{"compound": "Al4Te2SeS", "space_group": "Pm", "system": "+1% biaxial strain in the (100) plane, other dimensions held", "method": "DFT (PBE)", "average nearest-neighbour interatomic distance [angstrom]": 2.510, "shortest Al–X distance (X in the first shell) [angstrom]": 2.348, "longest Al–X distance (X = first-shell neighbor) [angstrom]": 2.694}
{"compound": "In2GaP2As", "space_group": "Imm2", "system": "+1.5% biaxial strain in the (001) plane", "method": "GW (G0W0@PBE)", "calculated lowest direct bandgap [eV]": 0.661}
{"compound": "EuRe4B4", "space_group": "P4_2/n, tetragonal", "method": "PBE+U", "volume [Å³/atom]": 13.2}
{"compound": "SnGe5N8", "space_group": "Pm", "system": "-3.6% biaxial strain in the (001) plane", "method": "PET-MAD-S 1.6 (machine-learned potential)", "volume [Å³/atom]": 12.4}
{"compound": "BaSrF4", "space_group": "Imma, orthorhombic", "method": "SevenNet-0+D3(BJ) (machine-learned potential)", "B0 [GPa]": 60}
{"compound": "YCuCoP2", "space_group": "I-4m2, tetragonal", "method": "DFT (PBE)", "lattice constant a [angstrom]": 3.862, "length of lattice vector c [angstrom]": 9.669, "theoretical density [g/cm³]": 6.295, "average nearest-neighbour interatomic distance [angstrom]": 2.431, "shortest Y–X distance (X in the first shell) [angstrom]": 2.973, "longest Y–X distance (X = first-shell neighbor) [angstrom]": 3.094}
{"compound": "CaCNAs", "space_group": "R3m, rhombohedral", "method": "DFT (PBEsol)", "calculated E_gap [eV]": 1.11}
{"compound": "FeB4", "space_group": "Pnnm, orthorhombic", "system": "under biaxial strain of +1.5% in the (010) plane", "method": "DFT (PBEsol)", "lattice constant a [angstrom]": 4.536, "lattice parameter b [angstrom]": 5.235, "length of lattice vector c [angstrom]": 3.037, "theoretical density [g/cm³]": 4.564, "average nearest-neighbour interatomic distance [angstrom]": 1.760, "shortest B–X distance (X in the first shell) [angstrom]": 1.700, "experimental value": "FeB4 (orthorhombic Pnnm): a = 4.579, b = 5.298, c = 2.999 Å (single crystal X-ray diffraction, on the paper's own axes)"}
{"compound": "Be6Mn2FeNi20", "space_group": "Fm-3m", "method": "DFT (PBE)", "lattice constant a [angstrom]": 10.65}
{"compound": "SnSiC2", "space_group": "P3m1, trigonal", "method": "GW (G0W0@PBEsol)", "calculated E_gap [eV]": 1.64}
{"compound": "SnSiO4", "space_group": "P2, monoclinic", "method": "DFT (r2SCAN)", "me* [m_0]": 0.53}
{"compound": "CuAu-ordered Ga2PAs", "system": "at the lattice parameters of Al2PAs", "method": "GW (G0W0@PBE)", "calculated lowest direct bandgap [eV]": 1.545, "experimental value": "GaP0.5As0.5 (alloy, F-43m): smallest direct gap 2.04 eV (polycrystal, 1e+17 carriers per cm³, 300 K, electroreflectance)"}
{"compound": "HfTiN2", "space_group": "P4/mmm, tetragonal", "system": "under biaxial strain of +2% in the (001) plane", "method": "PW91", "DOS within ~0.2 eV of EF [states/eV per atom]": 0.419, "⟨vF⟩ [10⁵ m/s]": 7.213}
{"compound": "CaHgBiF", "space_group": "P4/nmm", "method": "DFT (r2SCAN)", "ΔEf [eV/atom]": -1.63}
{"compound": "InAl3O6", "space_group": "R3, rhombohedral", "method": "DFT (r2SCAN)", "me* [m_0]": 0.39}
{"compound": "ZrHfN2", "space_group": "P-6m2, hexagonal", "method": "DFT (PBEsol)", "remark": "doubtful", "⟨vF⟩ [10⁵ m/s]": 4.800}